Q: What does GW (G0W0 from PBE) give for A-type La<sub>2</sub>O<sub>3</sub>?
A: The theoretical smallest direct gap is 5.503 eV.
In the lab, La2O3 (C-form, Ia-3) shows an optical gap of 5.6 eV (film, onset of strong absorption, UV absorption edge).

Task: estimate the HSE06+D3(BJ) result for Mg<sub>3</sub>Hg<sub>2</sub>ZnSe<sub>6</sub> (P3m1).
Answer: theoretical smallest direct gap 1.317 eV

Task: estimate the PBE result for MgZn<sub>4</sub>O<sub>5</sub> (Cm) (+2% equibiaxial strain in (100)).
Answer: theoretical smallest direct gap 0.985 eV
In experiments on Zn0.8Mg0.2O (alloy, Fm-3m), the smallest direct gap is 4.73 eV (film, abstract says band gap).

Q: What does HSE06@PBE give for wurtzite BeTe ((0001) plane strained biaxially by -3.6%, remaining dimensions unchanged)?
A: The theoretical smallest direct gap is 3.740 eV.
As measured, unstrained BeTe (F-43m) has a smallest direct gap of 4.1 eV (298 K).

Q: What does PBE0@PBE give for SiZrO<sub>4</sub> (I-4m2) (-3.6% equibiaxial strain in (001))?
A: The theoretical smallest direct gap is 5.753 eV.

Q: What does HSE06@PBE give for hexagonal ZnSe?
A: The theoretical smallest direct gap is 2.153 eV.
Measurements on it find a band gap of 2.83 eV (wurtzite, 300 K, direct).

Task: estimate the HSE06@PBE result for AgI (Fm-3m).
Answer: theoretical smallest direct gap 3.211 eV
When AgI (P63mc) is measured, the band gap is 2.8 eV.

Q: What does HSE06 give for BiAsSeTe<sub>2</sub> (R3m) (remark: doubtful: the step to a band edge, which was taken from another method's bands, may not hold here)?
A: The theoretical smallest direct gap is 0.155 eV.